First-principles data

When Cs<sub>2</sub>AlH<sub>5</sub> (space group P4/mmm) is calculated with evGW0@PBEsol, the theoretical smallest direct gap is 4.939 eV.
When Sc<sub>3</sub>PtGa<sub>2</sub>Al<sub>3</sub> (space group P-62m) is calculated with AM05, the energy of formation is -0.9 eV/atom.
When monoclinic Cu2GeS3 (space group Cc) (-0.8% uniaxial strain along [001]) is calculated with r²SCAN (remark: without LO-TO splitting), the top optical phonon is 399 cm-1.
When PbCd2S3 (space group Imm2) (+4.5% uniaxial strain along [001]) is calculated with r²SCAN, the lattice constant a is 4.168 Å, the lattice constant b is 12.95 Å, the lattice constant c is 6.343 Å, the density is 5.125 g/cm³, the mean distance to the nearest neighbour is 2.594 Å and the shortest distance from S to its first shell of neighbours is 2.546 Å.
When Ca<sub>2</sub>MgAl<sub>3</sub> (space group R-3m) is calculated with BLYP, the density of states within about 0.2 eV of the Fermi level is 0.557 states/eV per atom.
When Ca<sub>3</sub>Sb<sub>2</sub>S<sub>4</sub>Te<sub>2</sub> (space group R-3m) is calculated with r²SCAN+D3(BJ), the mean electron mass is 0.23 m_e.
We ran GGA-PBEsol on SbNbO4 (space group I41/a) and found that its theoretical band gap is 1.8 eV. In the lab, SbNbO4 (Pna21) shows a band gap of 3.1 eV (powder, diffuse reflectance).
When K<sub>2</sub>AgSbO<sub>4</sub> (space group I-4) is calculated with r²SCAN+D3(BJ), the volume is 18 Å³/atom.
We ran HSE on Y<sub>3</sub>SiC (space group Pm-3m) and found that its density of states within about 0.2 eV of the Fermi level is 0.355 states/eV per atom.
We ran r²SCAN on Cu<sub>2</sub>HgPbS<sub>4</sub> (space group I-42m) (under an applied pressure of 3 GPa) (remark: without LO-TO splitting) and found that its top optical phonon is 315 cm-1.
When Mg<sub>2</sub>CaI<sub>6</sub> (space group C2/m) is calculated with LDA, the energy of formation is -1.6 eV/atom.
When In3BN2SbP (space group Cm) is calculated with r²SCAN, the energy of formation is 0.0 eV/atom.
We ran GGA-PBEsol on Mo<sub>2</sub>IrCuAl<sub>2</sub> (space group F222) and found that its longitudinal speed of sound in a polycrystal is 5.527 km/s, its transverse speed of sound in a polycrystal is 2.523 km/s and its elastic Debye temperature is 345.9 K.
We ran AM05 on AuAl<sub>4</sub>Si (space group P4/mmm) and found that its volume is 18 Å³/atom.
We ran PET-OMAD-S (machine-learned potential) on Ca<sub>2</sub>LaSe<sub>3</sub> (space group Immm) and found that its shear modulus (Hill average) is 28.11 GPa, its Young's modulus (Hill average) is 72.13 GPa, its Poisson's ratio (Hill average) is 0.283, its longitudinal speed of sound in a polycrystal is 4.369 km/s, its transverse speed of sound in a polycrystal is 2.405 km/s and its elastic Debye temperature is 269.5 K.
We ran optB88-vdW on La<sub>2</sub>S<sub>2</sub>Se (space group Immm) and found that its energy of formation is -2.3 eV/atom.
We ran HSEsol on ordered Mg<sub>0.25</sub>Cd<sub>0.75</sub>S (space group P3m1) (under uniaxial strain of +3% in the [0001] direction) and found that its theoretical band gap is 2.3 eV.
We ran r²SCAN+rVV10 on ordered Sn<sub>0.75</sub>Si<sub>0.25</sub>O<sub>2</sub> (space group Immm) and found that its mean electron mass is 0.25 m_e.
When SbInSe<sub>2</sub> (space group R3m) (using the AlInSe<sub>2</sub> cell parameters) is calculated with LDA, the density of states within about 0.2 eV of the Fermi level is 0.259 states/eV per atom and the mean Fermi velocity is 7.668 10⁵ m/s.
When YCu<sub>3</sub>P (space group I4mm) is calculated with GGA-PBEsol, the density of states within about 0.2 eV of the Fermi level is 0.385 states/eV per atom, the shear modulus (Hill average) is 50.17 GPa, the Young's modulus (Hill average) is 133.3 GPa, the elastic constant C11 is 200.5 GPa, the elastic constant C12 is 72.22 GPa and the elastic constant C13 is 113.4 GPa.
We ran GGA-PBEsol on KGaSnS<sub>4</sub> (space group I-4) (remark: without LO-TO splitting) and found that its top optical phonon is 362 cm-1.
We ran HSE on Sc<sub>2</sub>ZnAl<sub>3</sub> (space group R-3m) ((0001) in-plane biaxial strain of -0.75%) and found that its density of states within about 0.2 eV of the Fermi level is 0.534 states/eV per atom, its energy relative to the unstrained cell is 1.377 meV/atom and its mean in-plane stress, positive in tension is -1.639 GPa.
We ran LDA on Sr5MgO6 (space group C2/m) and found that its theoretical smallest direct gap is 3.273 eV.
We ran r²SCAN+rVV10 on Sn3AsO4F3 (space group R3) (on the lattice of Sn3PO4F3) and found that its theoretical smallest direct gap is 3.697 eV.